At the DFT-r2SCAN level, SrCd$_{2}$O$_{3}$ in Immm shows a formation energy of -1.76 eV/atom. At the DFT-r2SCAN level, hcp Y shows a formation energy of 0.00 eV/atom. According to HSEsol, CaBi2Te4 in R-3m has a formation energy of -0.69 eV/atom. According to HSEsol, Ag2BeSiTe4 in I-42m has a formation energy of -0.18 eV/atom. At the DFT-r2SCAN level, orthorhombic CaZrO$_{3}$ shows a formation energy of -3.60 eV/atom. Measurements on it find a formation enthalpy of -1776 kJ/mol (powder, 298.15 K, hydrofluoric acid solution calorimetry). According to r²SCAN+rVV10, Bi$_{3}$Te$_{4}$ in R$\bar{3}$m has a formation energy of -0.19 eV/atom. According to DFT-r2SCAN, Na$_{4}$SiO$_{4}$ in P$\bar{1}$ has a formation energy of -2.28 eV/atom. When Na4SiO4 (P-1) is measured, the formation enthalpy is -503.5 kcal/mol (298 K). According to r²SCAN+rVV10, BiSc4Te3 in R3m has a formation energy of -1.23 eV/atom. At the r²SCAN+rVV10 level, KWSbO$_{6}$ in Ima2 shows a formation energy of -2.10 eV/atom. According to r²SCAN+rVV10, RbY(SeO$_{4}$)$_{2}$ in P$\bar{3}$m1 has a formation energy of -1.71 eV/atom. According to r²SCAN+U, lead cobalt tungstate in C2/m has a formation energy of -1.71 eV/atom. At the r²SCAN+rVV10 level, K$_{3}$Hg$_{4}$F$_{12}$ in Pm shows a formation energy of -2.01 eV/atom. According to DFT-r2SCAN, ZnMn2Se4 in Fd-3m has a formation energy of -0.77 eV/atom. According to r²SCAN+rVV10, MgInAlSe$_{4}$ in I$\bar{4}$ has a formation energy of -1.03 eV/atom. At the r²SCAN+rVV10 level, Na$_{2}$GeS$_{3}$ in P2$_{1}$/c shows a formation energy of -1.00 eV/atom. At the DFT-r2SCAN level, La$_{2}$PbSi$_{2}$ in Cmmm shows a formation energy of -0.77 eV/atom.